Simulation summary

[optB86b-vdW] orthorhombic platinum silicide: volume per atom = 15 Å^3/atom; vs measured: volume 14.79 Å³/atom (diffraction)
[HSE06 hybrid DFT] monoclinic nickel diphosphide: volume per atom = 15 Å^3/atom; vs measured: volume 14.50 Å³/atom (diffraction)
[revPBE+D3] skutterudite Os₄CeP₁₂: volume per atom = 15 Å^3/atom
[HSEsol] tetragonal spinel lithium zinc niobate (space group P4₃22): volume per atom = 11 Å^3/atom; vs measured: volume 11.09 Å³/atom (diffraction)
[PBE+D3] tetragonal CsAuCl3 perovskite (space group I4/mmm): volume per atom = 30 Å^3/atom; vs measured: volume 30.49 Å³/atom (diffraction)
[vdW-DF3-opt2] Hf2Au (space group I4/mmm): volume per atom = 20 Å^3/atom; vs measured: volume 20.19 Å³/atom (diffraction)
[r2SCAN meta-GGA] Sr₄V₂O₂₁Se₆ (space group Fdd2): volume per atom = 15 Å^3/atom; vs measured: volume 14.90 Å³/atom (296 K, diffraction)
[DFT (PBEsol)] hexagonal cadmium selenide: volume per atom = 28 Å^3/atom; vs measured: volume 28.05 Å³/atom (diffraction)
[revTPSS] RuSe2 (space group Pa-3): volume per atom = 17 Å^3/atom; vs measured: volume 17.42 Å³/atom (diffraction)
[PET-OMat (a learned potential that was trained on PBE), at its own relaxed structure and not DFT's] mercurous sulfate (Hg₂SO₄) (space group P2/c): volume per atom = 18 Å^3/atom; vs measured: volume 16.59 Å³/atom (295 K, diffraction)
[BEEF-vdW] c-boron nitride: volume per atom = 6 Å^3/atom; vs measured: volume 5.91 Å³/atom (diffraction)
[vdW-DF3-opt2] beta-K3AlF6 (space group I4/m): volume per atom = 15 Å^3/atom
[rVV10] kagome-staircase nickel orthovanadate: volume per atom = 11 Å^3/atom; vs measured: volume 10.70 Å³/atom (299 K, diffraction)
[RPBE] In₂Zn₂S₅ (space group R3m): volume per atom = 24 Å^3/atom; vs measured: volume 22.00 Å³/atom (diffraction)
[B3LYP] Na3As-type sodium antimonide: volume per atom = 30 Å^3/atom; vs measured: volume 29.48 Å³/atom (diffraction)
[DFT-LDA] skutterudite rhodium triarsenide: volume per atom = 19 Å^3/atom; vs measured: volume 18.86 Å³/atom (diffraction)
[revTPSS] calcium magnesium metasilicate diopside: volume per atom = 11 Å^3/atom; vs measured: volume 10.97 Å³/atom (diffraction)
[optB88-vdW] zircon-type lutetium orthovanadate (space group I4₁/amd): volume per atom = 13 Å^3/atom; vs measured: volume 12.80 Å³/atom (298 K, diffraction)
[r2SCAN+D4] CaMn2O4 (space group Pbcm): volume per atom = 11 Å^3/atom; vs measured: volume 10.64 Å³/atom (2 K, diffraction)
[RPBE] Cr₅Ge₃ (space group I4/mcm): volume per atom = 14 Å^3/atom
[B3LYP] cubic Laves phase Fe₂Lu: volume per atom = 17 Å^3/atom
[r2SCAN+rVV10] Dy₂Ba₃P₄S₁₆ (space group Pbcn): volume per atom = 25 Å^3/atom; vs measured: volume 24.72 Å³/atom (293 K, diffraction)
[r2SCAN meta-GGA] α-quartz GeO2 (space group P3121): volume per atom = 14 Å^3/atom; vs measured: volume 13.54 Å³/atom (298 K, diffraction)
[HSEsol] zirconium tetrachloride (ZrCl₄) (space group P2/c): volume per atom = 31 Å^3/atom; vs measured: volume 27.82 Å³/atom (diffraction)